{"compound": "ScSiGeNbTe8", "space_group": "Cm", "method": "PBEsol", "density [g/cm³]": 6.373, "mean distance to the nearest neighbour [Å]": 2.703, "lattice constant a [Å]": 15.88, "lattice constant b [Å]": 3.836, "lattice constant c [Å]": 10.78, "β of the conventional cell [°]": 90.34}
{"compound": "Al3ScY2La2O12", "space_group": "P-4", "method": "PBEsol", "density [g/cm³]": 5.870, "mean distance to the nearest neighbour [Å]": 1.990, "lattice constant a [Å]": 5.343, "lattice constant c [Å]": 7.665, "mean distance from Al to its 6 nearest neighbours [Å]": 1.903, "mean distance from Sc to its 6 nearest neighbours [Å]": 2.032}
{"compound": "Cs2NbSbO6", "space_group": "Fm-3m", "method": "r2SCAN", "density [g/cm³]": 6.857, "mean distance to the nearest neighbour [Å]": 2.222, "lattice constant a [Å]": 8.235, "mean distance from Sb to its 6 nearest neighbours [Å]": 2.070, "mean distance from Nb to its 6 nearest neighbours [Å]": 2.047}
{"compound": "HfSiZrTiO8", "space_group": "Pmm2", "method": "PBE", "density [g/cm³]": 3.668, "mean distance to the nearest neighbour [Å]": 1.847, "lattice constant a [Å]": 3.857, "lattice constant b [Å]": 6.079, "lattice constant c [Å]": 9.147, "mean distance from Hf to its 5 nearest neighbours [Å]": 2.012}
{"compound": "In2GaAlO6 (indium gallium aluminum oxide)", "space_group": "Cm", "method": "PBEsol", "density [g/cm³]": 5.789, "mean distance to the nearest neighbour [Å]": 1.873, "lattice constant a [Å]": 12.93, "lattice constant b [Å]": 3.202, "lattice constant c [Å]": 5.972, "β of the conventional cell [°]": 101.4}
{"compound": "Ag10NiPdSn4", "space_group": "Fmm2", "method": "PBEsol", "density [g/cm³]": 10.24, "mean distance to the nearest neighbour [Å]": 2.807, "lattice constant a [Å]": 9.327, "lattice constant b [Å]": 11.53, "lattice constant c [Å]": 10.36, "mean distance from Ni to its 12 nearest neighbours [Å]": 2.877}
{"compound": "spinel MgIn2O4", "space_group": "Fd-3m", "method": "PBE", "density [g/cm³]": 5.696, "mean distance to the nearest neighbour [Å]": 2.096, "lattice constant a [Å]": 9.051, "mean distance from In to its 6 nearest neighbours [Å]": 2.212, "experiment": "a = 8.81 Å (spinel, inverse spinel)"}
{"compound": "Al3In5N8 (aluminum indium nitride)", "space_group": "Cm", "method": "PBE", "density [g/cm³]": 5.768, "mean distance to the nearest neighbour [Å]": 1.987, "lattice constant a [Å]": 11.82, "lattice constant b [Å]": 6.786, "lattice constant c [Å]": 5.508, "β of the conventional cell [°]": 90.27}
{"compound": "SnSi7C8", "space_group": "F-43m", "method": "LDA", "density [g/cm³]": 3.968, "mean distance to the nearest neighbour [Å]": 1.889, "lattice constant a [Å]": 8.831, "mean distance from C to its 4 nearest neighbours [Å]": 1.913}
{"compound": "SrPd4Pt", "space_group": "Cmmm", "method": "PBEsol", "density [g/cm³]": 10.81, "mean distance to the nearest neighbour [Å]": 2.740, "lattice constant a [Å]": 5.382, "lattice constant b [Å]": 9.262, "lattice constant c [Å]": 4.365, "mean distance from Pt to its 6 nearest neighbours [Å]": 2.668}
{"compound": "InSc2AlO6 (indium scandium aluminum oxide)", "space_group": "R3", "method": "PBE", "density [g/cm³]": 4.764, "mean distance to the nearest neighbour [Å]": 1.998, "lattice constant a [Å]": 5.286, "lattice constant c [Å]": 14.16, "mean distance from Sc to its 6 nearest neighbours [Å]": 2.143}
{"compound": "double perovskite WMgCa2O6", "method": "r2SCAN", "density [g/cm³]": 5.494, "mean distance to the nearest neighbour [Å]": 2.022, "lattice constant a [Å]": 5.415, "lattice constant b [Å]": 5.562, "lattice constant c [Å]": 9.413, "β of the conventional cell [°]": 125.0, "experiment": "a = 5.422, b = 5.547 Å (powder X-ray diffraction, on the paper's own axes)"}
{"compound": "InGa3O6 (indium gallium oxide)", "space_group": "R3", "method": "PBE", "density [g/cm³]": 6.469, "mean distance to the nearest neighbour [Å]": 1.975, "lattice constant a [Å]": 5.189, "lattice constant c [Å]": 13.87, "mean distance from Ga to its 6 nearest neighbours [Å]": 2.041}
{"compound": "GaInTeSe", "space_group": "P2/m", "method": "PBE", "density [g/cm³]": 6.116, "mean distance to the nearest neighbour [Å]": 2.915, "lattice constant a [Å]": 7.214, "lattice constant b [Å]": 4.241, "lattice constant c [Å]": 10.41, "β of the conventional cell [°]": 90.53}
{"compound": "Nb6GaGe (niobium gallium germanide)", "space_group": "Pm-3", "method": "r2SCAN", "density [g/cm³]": 8.497, "mean distance to the nearest neighbour [Å]": 2.624, "lattice constant a [Å]": 5.152, "mean distance from Ge to its 12 nearest neighbours [Å]": 2.872, "mean distance from Ga to its 12 nearest neighbours [Å]": 2.889}
{"compound": "Mg2Sc2AlGaO8", "space_group": "Pm", "method": "LDA", "density [g/cm³]": 4.026, "mean distance to the nearest neighbour [Å]": 1.926, "lattice constant a [Å]": 5.614, "lattice constant b [Å]": 3.240, "lattice constant c [Å]": 8.445, "β of the conventional cell [°]": 102.8}
{"compound": "V4ON3", "space_group": "Pm-3m", "method": "LDA", "density [g/cm³]": 6.507, "mean distance to the nearest neighbour [Å]": 2.029, "lattice constant a [Å]": 4.058, "mean distance from O to its 6 nearest neighbours [Å]": 2.029, "mean distance from N to its 6 nearest neighbours [Å]": 2.029}
{"compound": "Al4SbP3", "space_group": "P-43m", "method": "PBEsol", "density [g/cm³]": 2.983, "mean distance to the nearest neighbour [Å]": 2.424, "lattice constant a [Å]": 5.642, "mean distance from Sb to its 4 nearest neighbours [Å]": 2.571, "mean distance from P to its 4 nearest neighbours [Å]": 2.403}
{"compound": "Pb4Se3S", "space_group": "Pm-3m", "method": "PBEsol", "density [g/cm³]": 8.188, "mean distance to the nearest neighbour [Å]": 3.030, "lattice constant a [Å]": 6.061, "mean distance from S to its 6 nearest neighbours [Å]": 3.030, "mean distance from Se to its 6 nearest neighbours [Å]": 3.030}
{"compound": "Ta3NbP4 (tantalum niobium phosphide)", "space_group": "C2", "method": "PBE", "density [g/cm³]": 9.914, "mean distance to the nearest neighbour [Å]": 2.534, "lattice constant a [Å]": 4.723, "lattice constant b [Å]": 11.40, "lattice constant c [Å]": 4.725, "β of the conventional cell [°]": 90.11}
{"compound": "ZrHfO4 (zirconium hafnium oxide)", "space_group": "I41/a", "method": "PBEsol", "density [g/cm³]": 8.438, "mean distance to the nearest neighbour [Å]": 2.060, "lattice constant a [Å]": 5.048, "lattice constant c [Å]": 10.31, "mean distance from Hf to its 4 nearest neighbours [Å]": 2.056}
{"compound": "Si2N2O", "space_group": "Cmc21", "method": "PBE", "density [g/cm³]": 2.733, "mean distance to the nearest neighbour [Å]": 1.677, "lattice constant a [Å]": 8.966, "lattice constant b [Å]": 5.548, "lattice constant c [Å]": 4.896, "mean distance from Si to its 4 nearest neighbours [Å]": 1.713, "experiment": "density = 2.8 g/cm³ (theoretical (fully dense) density), a = 8.843, b = 5.473, c = 4.835 Å (on the paper's own axes)"}
{"compound": "Hf4S4Te3Se", "space_group": "P1", "method": "r2SCAN+D3(BJ)", "density [g/cm³]": 6.884, "mean distance to the nearest neighbour [Å]": 2.622, "lattice constant a [Å]": 7.250, "lattice constant b [Å]": 7.505, "lattice constant c [Å]": 7.506, "mean distance from Se to its 3 nearest neighbours [Å]": 2.682}
{"compound": "Hf4ZnCa2SnO12", "space_group": "Immm", "method": "PBEsol", "density [g/cm³]": 7.761, "mean distance to the nearest neighbour [Å]": 2.112, "lattice constant a [Å]": 7.929, "lattice constant b [Å]": 7.931, "lattice constant c [Å]": 7.963, "mean distance from Zn to its 4 nearest neighbours [Å]": 2.062}
{"compound": "MgLaGa", "space_group": "P-62m", "method": "PBE", "density [g/cm³]": 5.011, "mean distance to the nearest neighbour [Å]": 3.032, "lattice constant a [Å]": 7.595, "lattice constant c [Å]": 4.636, "mean distance from Ga to its 9 nearest neighbours [Å]": 3.109, "experiment": "a = 7.602, c = 4.596 Å (diffraction)"}
{"compound": "Pt2Al3Ga intermetallic", "space_group": "Pn-3m", "method": "PBEsol", "density [g/cm³]": 8.757, "mean distance to the nearest neighbour [Å]": 2.554, "lattice constant a [Å]": 5.897, "mean distance from Ga to its 4 nearest neighbours [Å]": 2.554, "mean distance from Al to its 4 nearest neighbours [Å]": 2.554}
{"compound": "HfZr2N3 (hafnium zirconium nitride)", "space_group": "Immm", "method": "PBE", "density [g/cm³]": 9.309, "mean distance to the nearest neighbour [Å]": 2.268, "lattice constant a [Å]": 3.235, "lattice constant b [Å]": 4.572, "lattice constant c [Å]": 9.721, "mean distance from Hf to its 6 nearest neighbours [Å]": 2.262}
{"compound": "Cd2SeS", "space_group": "P-4m2", "method": "PBEsol", "density [g/cm³]": 5.264, "mean distance to the nearest neighbour [Å]": 2.561, "mean distance from Se to its 4 nearest neighbours [Å]": 2.624, "mean distance from S to its 4 nearest neighbours [Å]": 2.540}
{"compound": "Ba3As2O8", "space_group": "R-3m", "method": "PBEsol", "density [g/cm³]": 5.671, "mean distance to the nearest neighbour [Å]": 1.921, "lattice constant a [Å]": 5.753, "lattice constant c [Å]": 21.14, "mean distance from Ba to its 5 nearest neighbours [Å]": 2.758, "experiment": "density = 5.6 g/cm³ (trigonal), a = 5.767, c = 21.163 Å (diffraction)"}
{"compound": "RuZrSrBaO6", "space_group": "F-43m", "method": "PBEsol", "density [g/cm³]": 6.424, "mean distance to the nearest neighbour [Å]": 2.163, "lattice constant a [Å]": 8.096, "mean distance from Sr to its 12 nearest neighbours [Å]": 2.863, "mean distance from Ba to its 12 nearest neighbours [Å]": 2.863}
{"compound": "Ga4BAs5", "space_group": "R3m", "method": "PBE", "density [g/cm³]": 5.000, "mean distance to the nearest neighbour [Å]": 2.377, "mean distance from Ga to its 4 nearest neighbours [Å]": 2.465}
{"compound": "Cu2NiO4", "space_group": "Imma", "method": "PBE", "density [g/cm³]": 5.828, "mean distance to the nearest neighbour [Å]": 1.930, "lattice constant a [Å]": 5.661, "lattice constant b [Å]": 5.725, "lattice constant c [Å]": 8.784, "mean distance from Ni to its 4 nearest neighbours [Å]": 1.919}